Calculated properties

r²SCAN predicts that CaZnSn2 [Cmc21] has a density of 5.33 g/cm3, an energy relative to the most stable decomposition products of 93 meV/atom, a cohesive energy of 2.87 eV atom⁻¹ and a density of states at the Fermi energy of 0.25 per eV per atom.
r²SCAN predicts that TaCa2Te4 [Immm, #71] has a maximum local magnetic moment of 0.58 μB, a saturation magnetisation μ_0M_s of 0.00 T and an energy gain of the FM state over the most stable alternative spin configuration of -14 meV per magnetic atom.
r²SCAN predicts that Ba4Lu2O10 [P-1, #2] has an atomic volume of 17.0 Å3/atom.
HSE gives La4Y2O9 [C2/m] a computed band gap of 4.98 eV.
In experiments on BaB6 (Pm-3m), the formation enthalpy is -79.6 kcal/mol, or -0.493 eV/atom (298 K). r²SCAN gives BaB6 [Pm-3m, #221] a ΔHf of -0.50 eV atom⁻¹.
r²SCAN gives SnAlTe [R-3m, #166] a ΔHf of -0.27 eV atom⁻¹.
r²SCAN gives Zr2SiN4 [Cmce, #64] a total magnetic moment per atom of 0.00 Bohr magnetons per atom.
r²SCAN gives TcTaK2O5F [Cmmm, #65] a shear elastic modulus of 101 GPa and an elastic modulus of 251 GPa.
r²SCAN gives Ag4CaO3 [P-3m1, #164] (remark: the magnetic order is undecided) a total magnetic moment per atom of 0.01 Bohr magnetons per atom.
r²SCAN predicts that MoWN4 [P63/mmc, #194] has a total magnetic moment per atom of 0.00 Bohr magnetons per atom.
r²SCAN predicts that Pb3Cd2Mg4 [Immm, #71] has a density of 6.38 g/cm3, an energy relative to the most stable decomposition products of 52 meV/atom, a cohesive energy of 2.00 eV atom⁻¹ and a density of states at the Fermi energy of 0.19 per eV per atom.
r2SCAN+U predicts that Ga2ZnMgO5 [P1, #1] (non-spin-polarized) has a ΔHf of -2.16 eV atom⁻¹.
r2SCAN+rVV10 predicts that the (20-1) surface of SbB3O6 [C2] has an E_surf of 0.78 J/m^2.
r2SCAN+U predicts that MoScO3 [R3c, #161] has a total magnetic moment per atom of 0.00 Bohr magnetons per atom.
Measurements on FeKO2 (Pbca) find an ordered moment of 3.91 μB (for Fe, neutron powder diffraction). r2SCAN+U predicts that FeKO2 [Cc, #9] has a maximum local magnetic moment of 3.68 μB, a saturation magnetisation μ_0M_s of 0.00 T and an energy gain of the FM state over the most stable alternative spin configuration of -313 meV per magnetic atom.
r2SCAN+rVV10 gives Cu3PS4 [I-42m, #121] (non-spin-polarized) a density of 4.28 g/cm3 and a cohesive energy of 3.90 eV atom⁻¹.
r²SCAN predicts that CoFe2WP2 (110) [Pmn21, #31] has an E_surf of 1.99 J/m^2.
r2SCAN+DMFT at 600 K with a fixed double counting, paramagnetic gives IrReTi2 [P4/mmm, #123] a DMFT bandgap Eg in the PM phase of 0.0 eV, an effective mass enhancement from dynamical mean-field theory of 1.05, a Sommerfeld parameter γ per f.u. in dynamical mean-field theory (DMFT) of 2.5 mJ/(mol K²), a largest DMFT instantaneous on-site magnetic moment (z component) of 1.54 μB and a largest dynamically screened local magnetic moment along a single axis in the paramagnetic phase (DMFT) of 0.05 μB.
r2SCAN+rVV10 predicts that Mn2Sc2Se5 [P2/c] has an atomic volume of 21.9 Å3/atom.
r2SCAN+U predicts that NiAlTaO6 [P-31m] has an atomic volume of 9.5 Å3/atom.
r²SCAN gives Zn2OsMn4MoC (100) [Pmmm, #47] an E_surf of 1.96 J/m^2.
r2SCAN+rVV10 gives Mg2BO4H [Pna21, #33] a shear elastic modulus of 74 GPa and an elastic modulus of 183 GPa.
r²SCAN gives TlGeSe3 [Cc, #9] an atomic volume of 30.9 Å3/atom.
r2SCAN+U gives CrSc5Fe3Cu3O15 [P31m, #157] a density of 4.56 g/cm3 and an energy relative to the most stable decomposition products of 41 meV/atom.